Computed values

- AgCuAl2 (R3m, no. 160), +1% biaxial strain in the (11-20) plane: PBE density of states within about 0.2 eV of the Fermi level 0.298 states/eV per atom, energy relative to the unstrained cell 1.652 meV/atom, mean in-plane stress, positive in tension 1.671 GPa
- Se (C2/m, no. 12): MACE-MPA-0 (machine-learned potential) (remark: doubtful: it relaxed to a cell whose proportions differ from the given one's by over 8%) volume 23.5 Å³ per atom [experiment: Se (P21/c): volume = 29.25 Å³/atom (150 K, diffraction)]
- Ge2COS (Cc, no. 9), +1.5% biaxial strain in the (001) plane: PBE longest distance from C to its first shell of neighbours 1.894 Å, strain normal to the (001) plane -0.301 %
- Sr2LuV2O7 (I4mm, no. 107): r²SCAN largest spin moment on one atom 1.660 μB